First-principles data

monoclinic Al9Ag2Cu4 (C2/m), -0.75% uniaxial strain along [010] | N12 | average volume per atom: 14.6 A^3/atom
fluorite-type Sn2Pt | MS1 | average volume per atom: 22.2 A^3/atom; vs expt.: volume = 22.19 Å³/atom (diffraction)
PbAs2O6 (P-31m) | PBEsol | average volume per atom: 12.8 A^3/atom
C22H17N (C2) | r2SCAN+D3(BJ)-ATM | average volume per atom: 9.4 A^3/atom; vs expt.: volume = 9.67 Å³/atom (133 K, diffraction)
tetragonal MoVNb2 (P4/mmm) | MACE-MPA-0 (machine-learned potential) | average volume per atom: 16.4 A^3/atom
cubic SrB6 (Pm-3m), -1.5% uniaxial strain along [110] | PBEsol | average volume per atom: 10.3 A^3/atom
ZnTa2O6 (C2), -2.4% biaxial strain in the (001) plane | r2SCAN | average volume per atom: 12.1 A^3/atom; vs expt.: unstrained ZnTa2O6 (Pbcn): volume = 11.32 Å³/atom (diffraction)
tetragonal Nb9V (P4/mmm) | PBEsol | average volume per atom: 17.0 A^3/atom
monoclinic HgN3 (P2_1/c), at 1.5 GPa | HSE06+D3 | average volume per atom: 16.1 A^3/atom
tetragonal Ni3Pt4Pd (I4/mmm) | r2SCAN+rVV10 | average volume per atom: 13.5 A^3/atom
rhombohedral Cu3Pt4 (R3) | PET-OMAD-S (machine-learned potential) | average volume per atom: 13.6 A^3/atom
Ba2TlNbO6 (R-3) | PBEsol | average volume per atom: 14.8 A^3/atom
hexagonal In2CuPdNi2 (P-6m2) | PBEsol | average volume per atom: 14.7 A^3/atom
hexagonal GaZnV (P6_3/mmc) | r2SCAN | average volume per atom: 14.3 A^3/atom
trigonal CrMo2NbN4 (P3m1) | MACE-MPA-0 (machine-learned potential) | average volume per atom: 9.9 A^3/atom
tetragonal V3As2 (P4/m), -1.5% biaxial strain in the (110) plane | PBEsol | average volume per atom: 13.8 A^3/atom; vs expt.: unstrained V3As2 (P4/m): volume = 14.78 Å³/atom (diffraction)
tetragonal CHN (I4mm), at 1 GPa | r2SCAN+D4 | average volume per atom: 11.5 A^3/atom
delafossite CoPtO2, +3% uniaxial strain along [0001] | PET-OMAD-S (machine-learned potential) | average volume per atom: 10.2 A^3/atom
monoclinic GaCuTeS (Cc) | PET-MAD-S 1.6 (machine-learned potential) | average volume per atom: 22.7 A^3/atom
trigonal CdLiCsF6 (P-31c) | r2SCAN | average volume per atom: 18.1 A^3/atom
tetragonal NiPt5Fe4 (P4/mmm), at 1.5 GPa | BEEF-vdW | average volume per atom: 14.0 A^3/atom
hexagonal Ni3W4 (P6/mmm) | PBEsol | average volume per atom: 13.3 A^3/atom
triclinic C12H12Br2Cl2AuN2 (P-1), +1.2% uniaxial strain along [100] | HSE06+D3(BJ) | average volume per atom: 12.4 A^3/atom
monoclinic ordered MgCu2Si0.5Ge0.5S3Se (Cm), at 10 GPa | r2SCAN | average volume per atom: 17.7 A^3/atom